Computed values

HSE06 predicts that GaAl4P5 in I-4m2 has a calculated bandgap of 2.33 eV.
HSE06 predicts that As1 In3 P2 in I-4m2 has a calculated bandgap of 1.01 eV.
PBE0@PBE predicts that the Al2 As1 In1 P2(100) surface in Imm2 (film thickness 8.0 Å) has a calculated bandgap of 2.70 eV.
HSE06@PBE gives alpha-GeTe in R3m a calculated bandgap of 0.83 eV. When it is measured, the band gap is 0.6 eV (distorted rock salt).